Calculated properties

Crystal & Space group & System & Method & Remark & Atomic volume [A^3/atom] & lab value \\
\hline
Si3Te4 & R-3m & - & r2SCAN+rVV10 & - & 25.6 & - \\
AgScS2 & I-42d & - & HSE06 hybrid DFT & - & 24.5 & - \\
FeMn2Si & F-43m & - & PET-OMat-S (machine-learned potential) & not the ground state & 11.0 & - \\
Se6SnVZr & R3 & - & r2SCAN+rVV10 & - & 24.3 & - \\
Au2BeS4Sn & I-4 & - & optB88-vdW & - & 21.3 & - \\
CaLaN4 & C2 & - & r2SCAN meta-GGA & - & 13.9 & - \\
NiSiSr & P4/nmm & -1% (001) biaxial strain & CHGNet 0.3.0 (machine-learned potential) & doubtful: it relaxed to a cell whose proportions differ from the given one's by over 8% & 23.2 & - \\
ordered SrGaAlTe0.5S3.5 & Cm & +2.4% uniaxial deformation along [100] & PET-OMAD-S (machine-learned potential) & - & 24.2 & - \\
Be4S3O & P-43m & - & AM05 & - & 12.1 & - \\
ordered CaGe0.5Si0.5N2 & I-4 & - & r2SCAN+D3(BJ) & - & 12.4 & - \\
As2B3In2Sb3 & Imm2 & - & GGA-PBEsol & - & 21.6 & - \\
BaHfAs2O8 & C2/m & at 16 GPa & SevenNet-0 (machine-learned potential) & - & 12.8 & - \\
LiH & R3m & -4.5% biaxial strain in the (0001) plane & DFT-LDA & - & 7.0 & unstrained LiH (Fm-3m): volume 8.16 Å³/atom (diffraction) \\
PdAg4Sn & C2/m & - & r2SCAN meta-GGA & - & 17.7 & - \\
GaGe2In2ScSe6 & C2 & - & PET-MAD-S 1.6 (machine-learned potential) & - & 24.2 & - \\
BGaP2 & P-4m2 & +0.5% uniaxial deformation along [001] & GGA-PBEsol & - & 15.5 & - \\